rock-salt BaS (Fm-3m) by BEEF-vdW => elastic stiffness constant C33 87.6 GPa, elastic stiffness constant C44 18.5 GPa, elastic stiffness constant C66 18.5 GPa
In5CoCe (P4/mmm) by LDA => elastic stiffness constant C33 152 GPa, elastic stiffness constant C44 45.5 GPa, elastic stiffness constant C66 53.6 GPa
perovskite TaKO3 by r2SCAN => elastic stiffness constant C33 462 GPa, elastic stiffness constant C44 108 GPa, elastic stiffness constant C66 108 GPa [experimental value: C44 107.1 GPa]
MnAl2O4 spinel (Fd-3m) by r2SCAN0 => elastic stiffness constant C33 289 GPa, elastic stiffness constant C44 120 GPa, elastic stiffness constant C66 120 GPa [experimental value: C44 124.9 GPa (single crystal, Brillouin scattering)]
Fe2Ca2O5 (Pnma) by optB88-vdW => elastic stiffness constant C33 198 GPa, elastic stiffness constant C44 59.6 GPa, elastic stiffness constant C66 56.8 GPa
ferroelectric NaNO2 by HSE06 => elastic stiffness constant C33 61.0 GPa, elastic stiffness constant C44 13.2 GPa, elastic stiffness constant C66 11.2 GPa
tetragonal Mo2N by optB88-vdW => elastic stiffness constant C33 384 GPa, elastic stiffness constant C44 45.9 GPa, elastic stiffness constant C66 146 GPa
BN (F-43m) by RPBE => elastic stiffness constant C33 758 GPa, elastic stiffness constant C44 428 GPa, elastic stiffness constant C66 428 GPa [experimental value: C44 480 GPa]
NdPO4 (P21/c) by r2SCAN+D4 => elastic stiffness constant C33 212 GPa, elastic stiffness constant C44 58.7 GPa, elastic stiffness constant C66 55.5 GPa
rutile TiO2 (P4_2/mnm) by optB86b-vdW => elastic stiffness constant C33 486 GPa, elastic stiffness constant C44 119 GPa, elastic stiffness constant C66 225 GPa [experimental value: C33 480 GPa, C44 125 GPa (rutile, single crystal, 293 K), C66 192 GPa]
half-Heusler TiNiSn (F-43m) by revPBE+D3 => elastic stiffness constant C33 250 GPa, elastic stiffness constant C44 73.0 GPa, elastic stiffness constant C66 73.0 GPa
scheelite-type HfGeO4 by revPBE+D3 => elastic stiffness constant C33 312 GPa, elastic stiffness constant C44 73.6 GPa, elastic stiffness constant C66 95.4 GPa
alpha-PbCsCl3 by HSE06 => elastic stiffness constant C33 51.8 GPa, elastic stiffness constant C44 5.4 GPa, elastic stiffness constant C66 5.4 GPa [experimental value: C44 5.04 GPa (by ultrasound)]
Fe4O5 (Cmcm) by HSEsol => elastic stiffness constant C33 306 GPa, elastic stiffness constant C44 86.2 GPa, elastic stiffness constant C66 98.5 GPa
chalcopyrite CdSnAs2 (I-42d) by PBE+D3 => elastic stiffness constant C33 70.5 GPa, elastic stiffness constant C44 31.7 GPa, elastic stiffness constant C66 31.0 GPa
cubic Na2S by r2SCAN+D3 => elastic stiffness constant C33 60.1 GPa, elastic stiffness constant C44 20.3 GPa, elastic stiffness constant C66 20.3 GPa [experimental value: C44 21.3 GPa (antifluorite)]
alpha-MoSi2 by MS2 => elastic stiffness constant C33 530 GPa, elastic stiffness constant C44 205 GPa, elastic stiffness constant C66 202 GPa [experimental value: C33 514.5 GPa, C44 204.2 GPa, C66 193.6 GPa]
hcp Mg (P63/mmc) by OFR2 => elastic stiffness constant C33 76.0 GPa, elastic stiffness constant C44 22.1 GPa, elastic stiffness constant C66 20.1 GPa [experimental value: C33 61.55 GPa (hexagonal, single crystal, 298 K), C44 16.4 GPa (hcp, single crystal), C66 17 GPa (single crystal)]
AlTa4C3 MAX phase by BEEF-vdW => elastic stiffness constant C33 418 GPa, elastic stiffness constant C44 140 GPa, elastic stiffness constant C66 162 GPa
zinc-blende AlP (F-43m) by OFR2 => elastic stiffness constant C33 131 GPa, elastic stiffness constant C44 63.1 GPa, elastic stiffness constant C66 63.1 GPa
L12 Ni3Fe (Pm-3m) by r2SCAN => elastic stiffness constant C33 294 GPa, elastic stiffness constant C44 147 GPa, elastic stiffness constant C66 147 GPa [experimental value: C44 124 GPa (298 K)]
CsCl-type TlBr (Pm-3m) by MS2 => elastic stiffness constant C33 41.9 GPa, elastic stiffness constant C44 9.3 GPa, elastic stiffness constant C66 9.3 GPa [experimental value: C44 7.57 GPa (cubic, single crystal, 298 K)]
DyVO4 (I41/amd) by optB88-vdW => elastic stiffness constant C33 310 GPa, elastic stiffness constant C44 46.5 GPa, elastic stiffness constant C66 17.2 GPa [experimental value: C66 15 GPa (tetragonal I4_1/amd, 298 K, Brillouin scattering)]
Pb2KCl5 (P2_1/c) by r2SCAN+D4 (remark: it relaxed far from the starting structure) => elastic stiffness constant C33 40.9 GPa, elastic stiffness constant C44 13.2 GPa, elastic stiffness constant C66 16.4 GPa
cubic SrF2 (Fm-3m) by revPBE+D3 => elastic stiffness constant C33 112 GPa, elastic stiffness constant C44 26.8 GPa, elastic stiffness constant C66 26.8 GPa [experimental value: C44 31.7 GPa]
CuCa2O3 (Immm) by HSEsol => elastic stiffness constant C33 291 GPa, elastic stiffness constant C44 122 GPa, elastic stiffness constant C66 44.2 GPa
Cu2Y (Imma) by PBEsol => elastic stiffness constant C33 135 GPa, elastic stiffness constant C44 15.5 GPa, elastic stiffness constant C66 16.6 GPa
A15 SnNb3 (Pm-3n) by LDA => elastic stiffness constant C33 244 GPa, elastic stiffness constant C44 36.8 GPa, elastic stiffness constant C66 36.8 GPa [experimental value: C44 39.6 GPa (single crystal, 300 K, 24.5 at.% Sn, ultrasonic)]
parascandolaite (MgKF3) by PBE => elastic stiffness constant C33 121 GPa, elastic stiffness constant C44 43.7 GPa, elastic stiffness constant C66 43.7 GPa [experimental value: C44 50 GPa (298 K, ultrasonic pulse superposition)]
rock-salt RbBr (Fm-3m) by RPBE => elastic stiffness constant C33 19.0 GPa, elastic stiffness constant C44 4.2 GPa, elastic stiffness constant C66 4.2 GPa [experimental value: C44 3.8 GPa (cubic, single crystal, 300 K)]
Ru4PrP12 (Im-3) by AM05 => elastic stiffness constant C33 320 GPa, elastic stiffness constant C44 107 GPa, elastic stiffness constant C66 107 GPa
rock-salt NaBr (Fm-3m) by PBEsol => elastic stiffness constant C33 45.5 GPa, elastic stiffness constant C44 9.3 GPa, elastic stiffness constant C66 9.3 GPa [experimental value: C44 9.96 GPa (cubic, single crystal, 298 K)]